## orthorhombic strontium zincate (SrZnO2) (Cmcm)
PBEsol results
volume: 13.6 Å3/atom
lab value: SrZnO2 (Pnma): volume = 13.90 Å³/atom (diffraction)

## rhombohedral gallia (Ga2O3) (R-3), 3 GPa
GFN1-xTB (tight binding) results
volume: 10.5 Å3/atom
lab value: Ga2O3 (C2/m) at ambient pressure: volume = 10.44 Å³/atom (273 K, diffraction)

## tetragonal AlInLi2Se4 (I-4)
HSE06 results
volume: 24.7 Å3/atom

## triclinic Nb2S8SnTi (P-1), uniaxially strained by +1.5% along [001]
r²SCAN results
electronic DOS in a window of about ±0.4 eV centered on the Fermi energy: 0.418 states/eV per atom

## ZnSnSb2 (I-42d)
vdW-DF-C09 results
remark: without LO-TO splitting
top zone-centre optical mode: 218 cm^-1

## monoclinic Hf2S2Se4Zr (C2/m), under biaxial strain of -3% in the (001) plane
rVV10 results
remark: without LO-TO splitting
top zone-centre optical mode: 304 cm^-1

## orthorhombic Al3InP4 (Pmm2)
r²SCAN results
volume: 21.7 Å3/atom

## orthorhombic AuBiCsK (Ama2)
r²SCAN results
mean bond length at the K site for 2-fold coordination: 3.447 Å

## rhombohedral NaPt2S3 (R-3m)
TASK results
conduction-band effective mass: 0.52 m0

## PbHg2ZnTe4 (R3m)
WC results
E_form: -0.15 eV/atom

## tetragonal diiron arsenide (Fe2As) (P4/nmm)
HSE03 results
calculated band gap E_g: 0.00 eV
lab value: band gap = 0 eV (metallic, no gap)

## rhombohedral I6Na2Pt (R-3), +3% uniaxial deformation along [11-20], cell otherwise fixed
HSE06+D3(BJ) results
calculated E_g (direct): 2.011 eV
E_strained − E_unstrained: 2.937 meV atom⁻¹
applied uniaxial stress (σ > 0 for tension): 0.925 GPa

## Mg2CdZnTe4 (Pmm2)
PET-MAD-S 1.6 (machine-learned potential) results
volume: 32.6 Å3/atom

## SnGe3Se3Te (Pm), -2.4% biaxial strain in the (001) plane, other dimensions held
revTPSS results
calculated E_g (direct): 0.486 eV

## monoclinic AlGaSSe2 (Cc), under biaxial strain of -1.5% in the (001) plane
PBEsol results
E_strained − E_unstrained: 2.816 meV atom⁻¹
average in-plane stress (σ_xx + σ_yy)/2 (tensile > 0): -1.343 GPa

## WMoRh2 (P4/mmm)
PBEsol results
electronic DOS in a window of about ±0.2 eV centered on the Fermi energy: 0.477 states/eV per atom
average Fermi velocity: 7.157 10⁵ m/s
Voigt–Reuss–Hill shear modulus: 167.9 GPa
isotropic Young's modulus in the Voigt–Reuss–Hill (VRH) scheme: 426.4 GPa
single-crystal elastic constant C11: 624.2 GPa
single-crystal elastic constant C12: 98.92 GPa

## tetragonal CoIn5La (P4/mmm)
LDA results
lowest zone-center optical phonon frequency (negative if imaginary): 64.07 cm^-1

## monoclinic Ca6SSe3Te2 (C2/m)
PET-OMAD-S (machine-learned potential) results
lowest zone-center optical phonon frequency (negative if imaginary): 58.37 cm^-1
κ_l,avg (300 K): 4.636 W m⁻¹ K⁻¹
mean phonon thermal conductivity κ_ph at 300 K, excluding phonon-isotope scattering: 4.726 W m⁻¹ K⁻¹

## monoclinic Se2Te (C2), uniaxially strained by -3% along [010]
r2SCAN+D3(BJ) results
volume: 28.6 Å3/atom

## monoclinic NOP (Cc), under biaxial strain of +2% in the (001) plane
PET-OMat-S+D3(BJ) (machine-learned potential) results
volume: 12.8 Å3/atom

## rhombohedral C2Hf3 (R3m)
HISS results
electronic DOS in a window of about ±0.2 eV centered on the Fermi energy: 0.410 states/eV per atom

## tetragonal CdPPt5 (P4/mmm)
OFR2 results
calculated band gap E_g: 0.00 eV

## O3-sodium cobalt oxide (R-3m), under biaxial strain of -1% in the (0001) plane
PBEsol results
remark: doubtful
strain along the (0001) plane normal: 0.679 %

## CO2 (R-3c)
optB88-vdW results
calculated band gap E_g: 6.53 eV